DFT results

- SnPtS₂Se₂ in P3m1: HSE06@PBE calculated band-gap energy 0.74 eV
- AlNbO₄ in P4̄m2, pressure: 6 GPa: optB88-vdW calculated band-gap energy 2.26 eV
- Zr₂Pt₃S₂Se₈ in P3̄m1, uniaxially strained by +3.6% along [112̄0], zero transverse strain: PBE+D3(BJ) calculated band-gap energy 0.00 eV
- AgAuTe in Cmcm, -4.5% uniaxial strain along [001]: PBE+D3 calculated band-gap energy 0.00 eV
- ZrTaWN₃ in P3m1: r2SCAN calculated band-gap energy 0.00 eV
- SnSi2 in I-4m2: GW (G0W0 from PBE) calculated band-gap energy 0.71 eV
- NiZnTe2 in R3m: HSE06 calculated band-gap energy 0.00 eV
- HAlO₂ in Pnnm: HSE06@PBE calculated band-gap energy 7.92 eV
- Sn₂NF₄Cl in Pmmm: LDA calculated band-gap energy 0.00 eV
- CdVO₃ in Cmcm: WC (remark: doubtful: the gap is so narrow that the bands may be crossed or inverted) calculated band-gap energy 0.14 eV
- GeSi3 in Pm: GLLB-SC calculated band-gap energy 0.88 eV
- MnFe₂Co in C2/m: PBE calculated band-gap energy 0.00 eV
- C54 TiSi₂, +2.4% uniaxial deformation along [010]: r2SCAN calculated band-gap energy 0.00 eV [lab value: unstrained TiSi2 (Fddd): band gap = 0 eV (a metal, no gap)]
- GeTi3O8 in C2/m: PBE calculated band-gap energy 1.32 eV
- rocksalt ZnO, (001) biaxial strain, ε∥ = +1.6%, ε⊥ = 0: HSE06@PBE calculated band-gap energy 2.48 eV [lab value: unstrained ZnO (wurtzite, P63mc): band gap = 3.35 eV (300 K, direct)]
- YbSnWO6 in P4mm: LDA+U (remark: 4f levels left out) calculated band-gap energy 0.00 eV